First-principles data

Cu2CdSiSe4 (Pmn21) / GLLB-SC / theoretical minimum vertical band gap 1.524 eV
Ca2Y2AgAuTe6 (Amm2) / r²SCAN+D3(BJ)-ATM (remark: doubtful) / average electronic part of the relative permittivity 9.148 / n∞ (orientational average) 3.025
PdRhIn2 (P4/mmm) / GGA-PBEsol / Debye temperature from elastic constants 245.9 K
InPS3Se (P1), -3% uniaxial strain along [001] / r²SCAN / lowest zone-center optical phonon frequency (negative if imaginary) 65.99 cm⁻¹ / average electronic part of the relative permittivity 5.463 / n∞ (orientational average) 2.337
Cs4Li4PoTe3 (I4mm) / GGA-PBEsol / V/N 34.4 Å³ per atom
InBiS2 (P2/c), constrained to the AlBiS2 lattice / r²SCAN / DOS within ~0.2 eV of EF 0.106 states/eV per atom
Na2Ca2SbBi (P4mm) / GGA-PBEsol / V/N 34.6 Å³ per atom
TiAl3-type VPt3, under biaxial strain of +3% in the (100) plane, other dimensions fixed / GGA-PBEsol / magnetic moment per atom 0.16 μB/atom; vs measured: unstrained VPt3 (I4/mmm): saturation moment per atom 0.025 μB (4.2 K, high-field magnetization to 150 kOe)
ordered MgMnSi0.25Ge0.75 (I4mm) / GGA-PBEsol / E_mix (ref. MgMnSi and MgMnGe, both P4/nmm) 1.243 meV atom⁻¹ / Poisson's ratio (Voigt–Reuss–Hill average) 0.257 / speed of sound (longitudinal, polycrystalline) 5.771 km s⁻¹ / shear sound speed (polycrystalline) 3.299 km s⁻¹ / Debye temperature from elastic constants 436.8 K
ordered CdS0.8Se0.2 (Cm), +3% [010] uniaxial strain / HSE / a-axis lattice constant 13.88 Å / b 4.324 Å / lattice constant c 10.22 Å / density 4.847 g/cm3 / nearest-neighbor distance averaged over all atoms 2.562 Å / shortest bond length from S to its first coordination sphere 2.549 Å
CuInSiS4 (I-4), (001)-plane biaxial strain: +1% / GGA-PBEsol / V/N 21.3 Å³ per atom
Sr3Mg2CoO6 (C2) / SCAN+rVV10 / average electron effective mass 0.55 m₀
Ag2HgGeSe4 (I-4) / r²SCAN (remark: doubtful: the gap is so narrow that the bands may be inverted) / hole conductivity effective mass (directional harmonic mean) 0.144 m₀
CsCdP (P63/mmc) / HSE / V/N 33.0 Å³ per atom
ZrCo3Al2 (P4/mmm) / GGA-PBEsol / compression modulus 180 GPa
RuPtZnAl (F-43m) / HSE / c44 124.1 GPa / Poisson's ratio (Voigt–Reuss–Hill average) 0.270 / speed of sound (longitudinal, polycrystalline) 5.562 km s⁻¹ / shear sound speed (polycrystalline) 3.123 km s⁻¹ / Debye temperature from elastic constants 434.1 K